When a Cl substitutional on Te (Cl_Te) (site 1 of 2) in W2SSeTe2 (space group P3m1, No. 156) (1 in 8) is calculated with r2SCAN+rVV10, the substitution energy E_sub is 0.12 eV.
When a Ta substitutional on Ti (Ta_Ti) (site 1 of 2) in HfWTi2O8 (space group Pm, No. 6) (1 in 8) is calculated with r2SCAN (remark: doubtful: it includes the strain energy of another functional's geometry), the substitution energy E_sub is 0.99 eV.
When Ti4CN3 (space group P4/mmm, No. 123) is calculated with PBEsol, the volume per atom is 9.4 Å³/atom.
We ran PBEsol on a two-dimensional structure of TiGaCl6 (space group R3, No. 146) (1 layer) and found that its theoretical E_g is 0.33 eV.
We ran Stillinger-Weber (force field) on HgZn2Se3 (space group Imm2, No. 44) and found that its Voigt–Reuss–Hill shear modulus is 23.99 GPa and its VRH-averaged elastic modulus E is 63.48 GPa.
We ran PBEsol on the (11-20) surface plane of MgSnN2 (space group R3m, No. 160) (3.4 Å film) and found that its theoretical minimum direct band gap is 1.328 eV. In experiments on bulk MgSnN2 (alloy, Fm-3m), the band gap is 2.3 eV.
When the (11-20) surface plane of HfNbCN (space group R3m, No. 160) (6.3 Å film) is calculated with PBE (remark: doubtful: it includes the strain energy of another functional's geometry), the surface energy per unit area is 2.97 J m⁻².
We ran HSE06@PBE on a (11-20) film of LiInS2 (about 8 Å thick (on the ordered crystal's own axes)) and found that its IP is 7.08 eV.
When the (10-10) surface of Ga5AlN6 (space group P31m) (9.5 Å film) is calculated with PBEsol+D3(BJ) (remark: doubtful: it includes the strain energy of another functional's geometry), the surface energy per unit area is 2.36 J m⁻².
We ran PBEsol on Y3BiO4S2 (space group Amm2, No. 38) and found that its ΔH_f is -2.64 eV per atom.
We ran optB88-vdW on the (11-20) surface plane of anti-CdCl2-type Cs2O (8.2 Å film) and found that its IP is 2.40 eV.
When LiCo2O4 (space group Imma, No. 74) is calculated with r2SCAN, the density of states within about 0.4 eV of the Fermi energy is 0.244 states/eV per atom and the maximum local spin moment is 2.752 μ_B.
We ran HSE06 on a two-dimensional structure of WMoS4 (space group C2/m, No. 12) (1 layer) and found that its EA is 3.84 eV.
We ran MACE-MPA-0+D3(BJ) (machine-learned potential) on the (010) surface plane of TiSiO4 (space group Cmmm, No. 65) (12.5 Å film) and found that its surface energy per unit area is 1.11 J m⁻².
We ran PBE on a (110) slab of PdAu (about 10 Å thick ({100} on the underlying cubic axes)) and found that its work function Φ is 5.37 eV.
When the (010) surface of HfSnO4 (space group Cmmm) (6.8 Å film) is calculated with PBE, the EA is 5.19 eV.
We ran PBEsol on a N substitutional on C (N_C) in Zr2CS MAX phase (1 in 8) and found that its density of states within about 0.4 eV of the Fermi energy is 0.240 states/eV per atom.
We ran PBE on the (100) surface plane of ScNi2Si2 (space group I4/mmm, No. 139) (7.6 Å film) and found that its mean nearest-neighbour (NN) spacing is 2.355 Å, its film thickness measured between the outermost atomic centers is 6.094 Å and its separation of the closest pair of atoms is 2.229 Å.
When the (010) surface plane of HfZrO4 (space group P2_1/c, No. 14) (9.8 Å film) is calculated with PBE, the IP is 7.62 eV.
When a neutral Al antisite on the Sb site (Al_Sb) (next to 1 Al and 3 Ga) in Ga5AlSb6 (space group P2, No. 3) (24-atom cell, from the pure elements) is calculated with PET-OMAD-S (machine-learned potential), the formation energy E_f is 1.78 eV.
We ran LDA (VWN) on MgCuAg (space group Imma, No. 74) (remark: doubtful: it includes the strain energy of another functional's geometry) and found that its E_mix (ref. MgCu2 and MgAg2, both Fd-3m) is 23.56 meV/atom.
When a neutral Pt vacancy defect (Vac_Pt) (site 1 of 2) in IrRhPt6 (space group P-6m2, No. 187) (24-atom cell, from the pure elements) is calculated with PBE (remark: doubtful: it includes the strain energy of another functional's geometry), the formation energy E_f is 0.69 eV.
We ran HSE06@PBE on luzonite-type InGa3P4 (space group P-43m, No. 215) and found that its theoretical E_g is 2.01 eV.
When cubic diamond (C) is calculated with WC, the compression modulus is 436 GPa. Measurements on C (Fd-3m) find a bulk modulus of 443 GPa (diamond, 298 K).
When the (100) surface plane of HgTeWO6 (space group P-42_1m, No. 113) (8.0 Å film) is calculated with PBE, the mean nearest-neighbour (NN) spacing is 1.873 Å, the film thickness measured between the outermost atomic centers is 7.745 Å and the separation of the closest pair of atoms is 1.740 Å.
We ran r2SCAN+rVV10 on the (001) surface plane of Al2Ge2O7 (space group C2/c, No. 15) (4.6 Å film) (remark: doubtful: it includes the strain energy of another functional's geometry) and found that its surface energy per unit area is 1.72 J m⁻².
We ran PBE on InAlSbAs (space group P3m1, No. 156) and found that its compression modulus is 48 GPa.
We ran PBE on a neutral Ni vacancy defect (Vac_Ni) (13-fold site) in PtNiSi (space group P3m1, No. 156) (24-atom cell) and found that its average outward breathing displacement of the defect's nearest neighbours is -0.001 Å and its greatest distance moved by any host atom is 0.057 Å.
When SnO2 (space group Pbca, No. 61) is calculated with MACE-MPA-0 (machine-learned potential), the volume per atom is 13.1 Å³/atom. In experiments on SnO2 (P42/mnm), the volume is 11.92 Å³/atom (diffraction).
We ran PBEsol on Cu3PAs (space group Pmm2, No. 25) and found that its density of states within about 0.4 eV of the Fermi energy is 0.484 states/eV per atom.
When TiSnS4 (space group Cm, No. 8) is calculated with PBE+D3(BJ), the cell parameter a is 23.42 Å, the unit-cell parameter b is 3.519 Å, the lattice constant c is 6.241 Å, the D_calc is 3.948 g cm⁻³, the mean nearest-neighbour (NN) spacing is 2.463 Å and the β angle of the conventional unit cell is 105.3 degrees.
When the (100) surface of HfNiSi2 (space group Pmn21) (5.7 Å film) is calculated with PBEsol, the density of states within about 0.2 eV of the Fermi energy is 0.598 states/eV per atom.